Simulation summary

PBEsol predicts that Ag$_{2}$GaInO$_{4}$ (R$\bar{3}$m) (1/1 superlattice) has a bulk modulus of 136 GPa.

r2SCAN gives Sc3Si (Pm-3m) a density of 3.392 g/cm³, a mean distance to the nearest neighbour of 3.044 Å, a lattice constant a of 4.305 Å and a mean distance from the Si site to its 12 nearest neighbours of 3.044 Å.

rVV10 predicts that Ge$_{2}$S$_{2}$Se$_{4}$Te (C2) (using the Sn$_{2}$TeSe$_{4}$S$_{2}$ cell parameters) has a calculated band gap of 0.00 eV.

HISS gives Na2CuAsS4 (I-42m) a mean electron effective mass of 0.58 m_e.

r²SCAN+D3(BJ) gives ScSn2 (Cmcm) a density of states within about 0.2 eV of the Fermi level of 0.430 states/eV per atom.

PBEsol+D3(BJ) predicts that cubic GaN ((110) in-plane biaxial strain of +2.4%, no out-of-plane cell relaxation) (remark: without LO-TO splitting) has a highest zone-center phonon frequency of 519 cm-1. When unstrained GaN (F-43m) is measured, the highest zone-centre phonon is 552 cm⁻¹.

r2SCAN gives Mo$_{2}$N$_{3}$V (R32) a volume of 9.6 Å³/atom.

MS0 gives BaGa$_{3}$H$_{3}$Sn$_{3}$Sr$_{2}$ (R3) a calculated smallest direct gap of 0.368 eV.

PBEsol predicts that CdS$_{4}$Te$_{2}$Zn$_{5}$ (P3m1) (remark: without LO-TO splitting) has a highest zone-center phonon frequency of 329 cm-1.

r2SCAN predicts that BiLuScTe (P1) has a density of states within about 0.4 eV of the Fermi level of 0.524 states/eV per atom, a highest zone-centre vibration of the computed cell of 186.4 cm⁻¹ and an energy of mixing from Sc2BiTe and Lu2BiTe in the R-3m structure of -0.893 meV/atom.

r²SCAN+D3(BJ) predicts that Hf$_{2}$PtSe$_{8}$Sn (P2/m) (+2.4% [100] uniaxial strain) has a calculated band gap of 0.00 eV.

HSE06 predicts that ClCsHORb (P1) (biaxial ε$_{∥}$ = +0.75%, (001) plane) has a calculated band gap of 4.64 eV.

r²SCAN+D4+SOC predicts that cinnabar (HgS) (P3221) (+1.6% biaxial strain in the (11-20) plane) has an energy relative to the unstrained cell of 1.726 meV/atom and a mean in-plane stress, positive in tension of 0.690 GPa.

HSE06 gives GeTiZn$_{2}$ (P4/mmm) (using the HfZn$_{2}$Ge cell parameters) a calculated band gap of 0.00 eV.

HSE06+D3(BJ) predicts that Pt$_{3}$S$_{3}$SeTe$_{2}$ (P3m1) (biaxial ε$_{∥}$ = +2.4%, (0001) plane) has a density of states within about 0.2 eV of the Fermi level of 0.266 states/eV per atom, an energy relative to the unstrained cell of 14.85 meV/atom and a mean in-plane stress, positive in tension of 5.252 GPa.

HSE06 gives ClMgO$_{4}$Ru (C2/m) a volume of 18.0 Å³/atom.